First-principles data

DFT-PBE predicts that zinc-blende GaSb (space group F-43m) (remark: without LO-TO splitting) has a top zone-centre optical mode of 211 cm^-1. In the lab, GaSb (F-43m) shows a highest zone-centre phonon of 226 cm⁻¹ (by Raman scattering, on a bulk sample).

rev-vdW-DF2 gives NaFeO2 (space group R-3m, rhombohedral) (AFM, alternating (11-20) planes) a highest spin moment of any atom of 0.987 μB. Experiment gives NaFeO2 (β, Pna21) an ordered moment of 4.2 μB (for Fe, 290 K).

rSCAN gives Pt4S3Se3Te2 (space group Pm) (remark: doubtful: it includes the strain energy of another functional's geometry) a heat of formation of -0.38 eV per atom.

rev-vdW-DF2 gives TaNbS4 (space group P-6m2) (+2.4% biaxial strain in the (0001) plane) a DOS near EF (about ±0.2 eV) of 0.893 states/eV per atom, an energy difference ΔE with respect to the unstrained lattice of 17.70 meV per atom and a ⟨σ∥⟩ (tension positive) of 5.828 GPa.

DFT (LDA) gives NiCu (space group C2/m, monoclinic) (+2.4% [010] uniaxial strain) a longest Ni bond length in the first coordination shell of 2.513 angstrom and a mean transverse normal strain of -0.808 %.

DFT-PBEsol gives K2HgO2 (space group I4/mmm, tetragonal) (biaxial ε∥ = -2%, (110) plane) a calculated VBM–CBM gap of 2.08 eV.

HSE06@PBE predicts that SrCaS2 (space group R-3m, rhombohedral) has a calculated VBM–CBM gap of 3.36 eV.

DFT-PBEsol predicts that In2Ga2AsSb3 (space group Cm, monoclinic) has an isotropic shear modulus μ (Hill approximation) of 25.83 GPa, an aggregate Young's modulus Y (VRH) of 66.05 GPa, a polycrystalline Poisson's ratio ν (Hill average) of 0.278, an empirical Vickers hardness estimate of 3.901 GPa, a longitudinal sound velocity vl (polycrystalline) of 3.869 km/s and a transverse elastic wave velocity in the polycrystal of 2.144 km/s.

DFT (r2SCAN) predicts that HfVC (space group Pnma, orthorhombic) has a DOS near EF (about ±0.4 eV) of 0.725 states/eV per atom.

PBE+SOC gives Sn2C3Si3 (space group P3m1, trigonal) (under 2 GPa) a calculated VBM–CBM gap of 0.00 eV.

HSE06@PBE gives Pb2AsNbO6 (space group Amm2, orthorhombic) a calculated lowest direct band-gap energy E_dir of 3.055 eV.

DFT-PBEsol predicts that gray antimony (Sb) (biaxial ε∥ = +1%, (0001) plane) has a frequency of the lowest Γ-point optical mode (negative values denote imaginary frequencies) of 80.48 cm^-1.

GFN1-xTB (tight binding) predicts that W7Ta (space group P-4m2) has a frequency of the lowest Γ-point optical mode (negative values denote imaginary frequencies) of 28.25 cm^-1.

DFT-PBEsol gives tetragonal PbTiO3 (space group P4mm) (remark: doubtful: it relaxed to a cell whose proportions differ from the given one's by over 8%) a calculated lowest direct band-gap energy E_dir of 2.281 eV.

DFT-PBE gives Al2SeS (space group Pmn21) (+0.5% uniaxial strain along [001]) a longest Se bond length in the first coordination shell of 2.480 angstrom and a mean transverse normal strain of -0.228 %.

DFT (LDA) predicts that SbAlO3 (space group P4mm, tetragonal) has a hole effective mass (harmonic mean over directions) of 0.415 m₀.